DFT results

Task: estimate the DFT (PBEsol) result for tetragonal Al3 Ga2 In1 P6 (space group P-4m2) (remark: without LO-TO splitting).
Answer: highest optical phonon frequency at Γ 456 1/cm

Q: What does MACE-MPA-0 (machine-learned potential) give for rhombohedral B2 In1 O6 Sr1 (space group R-3) (remark: without LO-TO splitting)?
A: The highest optical phonon frequency at Γ is 1073 1/cm.

Q: What does r2SCAN meta-GGA give for marcasite-type FeSe2 (space group Pnnm) (at 4 GPa) (remark: without LO-TO splitting)?
A: The highest optical phonon frequency at Γ is 333 1/cm.

Q: What does MACE-MPA-0 (machine-learned potential) give for tetragonal Pb1 Se5 Sn4 (space group I4/m) (at 2 GPa) (remark: without LO-TO splitting)?
A: The highest optical phonon frequency at Γ is 140 1/cm.

Task: estimate the PET-MAD-S 1.6 (machine-learned potential) result for orthorhombic Al3 As1 Sb2 (space group Imm2) (remark: without LO-TO splitting).
Answer: highest optical phonon frequency at Γ 336 1/cm

Task: estimate the DFT (PBEsol) result for trigonal Al5 As3 In1 P3 (space group P3m1) (remark: without LO-TO splitting).
Answer: highest optical phonon frequency at Γ 452 1/cm

Q: What does DFT (PBEsol) give for Sb3GaN2As2 (space group Amm2) (remark: without LO-TO splitting)?
A: The highest optical phonon frequency at Γ is 466 1/cm.

Task: estimate the MACE-MPA-0 (machine-learned potential) result for rhombohedral Co1 Ni1 O2 (space group R-3m) (remark: without LO-TO splitting).
Answer: highest optical phonon frequency at Γ 590 1/cm

Q: What does SevenNet-l3i5 (machine-learned potential) give for ZrTiRu2N4 (space group Pmmm) (remark: without LO-TO splitting)?
A: The highest optical phonon frequency at Γ is 480 1/cm.

Task: estimate the r2SCAN+rVV10 result for monoclinic O3 Sn1 Ti1 (space group P2_1/m) (+1.2% biaxial strain in the (010) plane) (remark: without LO-TO splitting).
Answer: highest optical phonon frequency at Γ 794 1/cm
In experiments on unstrained O3 Sn1 Ti1 (R-3), the highest zone-centre phonon is 706 cm⁻¹ (powder, 300 K, Raman).

Q: What does rVV10 give for tetragonal Si4 Ta3 Te4 Zr1 (space group I4mm) (+2.4% biaxial strain in the (001) plane, other dimensions held) (remark: without LO-TO splitting)?
A: The highest optical phonon frequency at Γ is 359 1/cm.

Task: estimate the HSE06 hybrid DFT result for tetragonal Al1 Nb2 Ta1 (space group P4/mmm) (remark: without LO-TO splitting).
Answer: highest optical phonon frequency at Γ 308 1/cm